compound & symmetry & system & functional & remark & result & observed \\
\hline
ordered Zn0.75Hg0.25S0.25Te0.75 & Pmm2 & - & PET-OMat-S (machine-learned potential) & - & formation energy -0.42 eV/atom & - \\
SnSc2Se4 & I-4m2 & - & TPSS & doubtful: it includes the strain energy of another functional's geometry & formation energy -1.31 eV/atom & - \\
GaN3ScY & C2/c & - & HSEsol & - & computed smallest direct gap 1.965 eV & - \\
Cl4PbSr & P4/nmm & - & vdW-DF-C09 & - & volume 25.7 Å³/atom & - \\
MoS8SnZr2 & P3m1 & - & rev-vdW-DF2 & - & volume 21.2 Å³/atom & - \\
diamond (C) & - & - & B3PW91 & - & computed band gap 6.18 eV & band gap 5.4 eV (diamond, 300 K) \\
B2 AlNi & Pm-3m & - & PET-OMat-S (machine-learned potential) & - & volume 12.0 Å³/atom & volume 11.96 Å³/atom (diffraction) \\
CrCsMo2O8 & P-3m1 & - & PBE+U & - & magnetic moment 0.25 μB/atom & - \\
ClCoNiP & P3m1 & - & DFT (LDA) & - & mean Fermi velocity 2.348 10⁵ m/s; largest spin moment on one atom 1.768 μB & - \\
rutile O2W & - & - & DFT-PBEsol & - & lowest optical phonon at the zone centre (negative if imaginary) 135.5 cm⁻¹ & - \\
AlMn2P3 & P-6m2 & at 9 gigapascals & DFT-PBEsol & - & computed band gap 0.00 eV & - \\
NaCu2 & P6/mmm & - & DFT-PBE & - & density of states within about 0.2 eV of the Fermi level 0.286 states/eV per atom & - \\
AgCo2Ir & Pmm2 & - & DFT-PBEsol & - & density of states within about 0.2 eV of the Fermi level 1.082 states/eV per atom; mean Fermi velocity 2.471 10⁵ m/s; spin polarisation near the Fermi level -38.82 %; largest spin moment on one atom 1.806 μB; Drude plasma energy (mean over directions) 4.648 eV; resistivity times mean free path, ρλ (mean over directions) 8.922 10⁻¹⁶ Ω m² & - \\
anti-Ruddlesden–Popper As2Ca4O & - & - & DFT-PBEsol & - & formation energy -1.76 eV/atom & - \\
Co2SnWO7 & Cm & - & DFT-PBEsol & doubtful: the gap is so narrow that the bands may be crossed or inverted & computed band gap 0.02 eV & - \\
IrSn2 & Fm-3m & at 1 gigapascals & SCAN & - & density of states within about 0.2 eV of the Fermi level 0.374 states/eV per atom; mean Fermi velocity 8.428 10⁵ m/s & - \\
tetragonal BaO3Ti & P4mm & - & PET-OMAD-S (machine-learned potential) & - & lowest optical phonon at the zone centre (negative if imaginary) -118.5 cm⁻¹ & - \\
GaAlSb2 & P-4m2 & +3% uniaxial strain along [110], other dimensions held & DFT (LDA) & without LO-TO splitting & highest zone-center phonon 322 cm-1 & - \\
ordered Si0.375Ge0.625 & Pmm2 & biaxially strained by -1.5% in the (100) plane & Tersoff (force field) & - & volume 21.1 Å³/atom & - \\
GeIr3Si2Ti3 & P-62m & - & WC & - & density of states within about 0.2 eV of the Fermi level 0.704 states/eV per atom & - \\
ordered In0.5Al0.5P & R3m & at the lattice parameters of GaAlP2 & DFT-PBEsol & - & mean distance to the nearest neighbour 2.319 Å; mean distance from the In site to its 4 nearest neighbours 2.423 Å & - \\
C5Hf3Nb3 & Cm & biaxially strained by -3% in the (100) plane & MACE-MPA-0 (machine-learned potential) & - & volume 12.4 Å³/atom & - \\
CrLiO4Ti & Imma & biaxially strained by +0.8% in the (010) plane & DFT (LDA) & - & magnetic moment 0.00 μB/atom & - \\
In2S3 & R-3c & +2% biaxial strain in the (10-10) plane & rev-vdW-DF2 & - & volume 23.3 Å³/atom & unstrained In2S3 (R-3c): volume 21.83 Å³/atom (diffraction) \\